Simulation summary

| Formula | Space group | Case | Method | Result | expt. |
|---|---|---|---|---|---|
| TiAu2 | I4/mmm | - | MS2 | volume 16.5 Å³/atom | volume = 16.74 Å³/atom (diffraction) |
| CuAlTe2 | I-42d | - | r²SCAN | E$_f$ -0.42 eV atom⁻¹ | - |
| ilmenite NaBiO$_3$ | - | - | B3LYP | calculated bandgap 2.80 eV | band gap = 2.62 eV |
| Rb$_3$Ti$_3$O(PO$_4$)$_3$(P$_2$O$_7$) | Pca2$_1$ | - | rev-vdW-DF2 | cell length a 18.359 Å; b-axis length 6.339 Å; c lattice constant 14.859 Å | a = 18.297, b = 6.304, c = 14.794 Å (orthorhombic, single crystal, 296.15 K, single-crystal XRD, on the paper's own axes) |
| LiNiPO$_4$ | Pnma | - | r2SCAN+U | E$_f$ -2.26 eV atom⁻¹ | - |
| GaV$_4$S$_8$ | F-43m | - | r2SCAN+D4 | cell length a 9.660 Å | a = 9.661 Å (300 K, X-ray powder diffraction) |
| beta-NaFeO2-type ZnGeN$_2$ | - | single point on the r2SCAN geometry | evGW0 | calculated bandgap 3.67 eV | band gap = 3.3 eV (approximate value) |
| MgO | - | - | vdW-DF2 | cell length a 4.285 Å | a = 4.21 Å (face-centered cubic, single crystal) |